DFT results

GGA-PBEsol run on HfTi4MoN6 in C2/m, (100) surface, 9.1 Å film finished: surface energy = 2.7 J/m2
HSE06 run on rock-salt lead monoselenide in Fm-3m, Na-on-Pb substitution (NaPb), 6.25% Na finished: calculated widest gap in the density of states around EF = 0.666 eV, calculated E_gap (HOMO-LUMO) = 0.000 eV [experimental value: undoped PbSe (rocksalt, Fm-3m): band gap = 0.26 eV (direct)]
GGA-PBEsol run on VHf3NbC5, (010) film, about 9 Å thick (on the ordered crystal's own axes), with Ti for the outermost Nb finished: electron work function = 4.0 eV
BEEF-vdW run on BaNiSnGe2 in I4mm, (100) slab, 9.1 Å film (remark: doubtful) finished: mean density of states in a window of roughly ±0.2 eV centred on EF = 0.441 states/eV per atom
r²SCAN run on Sc4Rh3Cu in P4/mmm, (110) slab, 11.2 Å film finished: surface energy = 1.6 J/m2
r²SCAN run on Sr3Nb4O12 in Im-3, Ta-on-Nb substitution (TaNb), 1 in 8 finished: cell parameter a = 7.994 Å, ⟨d⟩ from the doped site to its 6 NNs = 1.991 Å, atomic volume change ΔΩ/Ω0 = -0.013 %
vdW-DF3-opt2 run on Nb3TiC2Ge2 in P3m1 finished: mean density of states in a window of roughly ±0.4 eV centred on EF = 0.475 states/eV per atom
HSE06 run on ordered Cd0.25Zn0.75S0.75Te0.25 in R3m, neutral Te antisite on the Zn site (TeZn), 32-atom cell finished: average nearest-neighbor outward relaxation at the defect site = 0.263 Å, maximum host-atom displacement Δr_max = 0.390 Å
GGA-PBEsol run on CsKLaBiSe4 in P2/m (remark: doubtful) finished: directionally averaged hole effective mass (harmonic mean) = 0.737 m_e
GGA-PBEsol run on MnCo5Ga6 in Immm, neutral Ga vacancy (14-fold site), 24-atom cell finished: average nearest-neighbor outward relaxation at the defect site = -0.021 Å, maximum host-atom displacement Δr_max = 0.154 Å
PBEsol+D3(BJ) run on ordered K0.5Li0.5CuBr2 in I222 finished: average electron effective mass = 0.52 m_e
r²SCAN run on WNi2 in Immm finished: mean density of states in a window of roughly ±0.2 eV centred on EF = 0.562 states/eV per atom, avg. Fermi velocity vF = 4.398 10⁵ m/s
LDA run on Pt4NiAg in P4/mmm, (110) surface, 5.8 Å film finished: electron work function = 5.5 eV
r²SCAN run on D03 Fe3Ge finished: cell parameter a = 5.752 Å [experimental value: Fe3Ge (Fm-3m): a = 5.77 Å (nanostructure, HAADF-STEM)]
GGA-PBEsol run on Ta2V3W in R-3m, neutral Ta antisite on the vanadium site (Ta_{V}), 24-atom cell, from the pure elements finished: ΔEf = 0.6 eV
GGA-PBEsol run on PrSn3, film, in (111) orientation,, about 8 Å thick, with Pb for the outermost Sn (remark: doubtful) finished: mean density of states in a window of roughly ±0.2 eV centred on EF = 1.708 states/eV per atom
r2SCAN+rVV10 run on NiSbO2 in C2221, neutral O vacancy, 32-atom cell, from the pure elements (remark: doubtful: it includes the strain energy of another functional's geometry) finished: ΔEf = 3.1 eV
r²SCAN run on nickel(II) selenite in Pnma, neutral Ni vacancy (VNi), 40-atom cell (remark: not the ground state) finished: net spin magnetic moment per cell = 12 μB, maximum atom-resolved spin moment = 1.690 μB
PET-MAD-S 1.6 (machine-learned potential) run on Y6Ge2BiTe3 in C2/m, neutral Bi-on-Te antisite (site 1 of 2), 36-atom cell, from the pure elements finished: ΔEf = 1.2 eV
GGA-PBEsol run on half-Heusler LuPtSb in F-43m finished: mean atomic volume = 22 Å³ per atom
HSE06 run on Zr2CrZn in P4/mmm, Ni-on-Cr substitution (NiCr), 1 in 8 (remark: doubtful) finished: substitution energy = -8.2 eV
MACE-MPA-0 (machine-learned potential) run on Pb3Sn2SeTe4 in I4/mmm finished: mean atomic volume = 33 Å³ per atom
GGA-PBEsol run on MoIr3Al2 in P4/mmm, (110) slab, 12.2 Å film finished: surface energy = 2.7 J/m2
MACE-MPA-0 (machine-learned potential) run on Ca2YAgSe4 in P2/m, neutral Ca vacancy (VCa) (site 2 of 2), 32-atom cell, from the pure elements (remark: doubtful) finished: ΔEf = 4.3 eV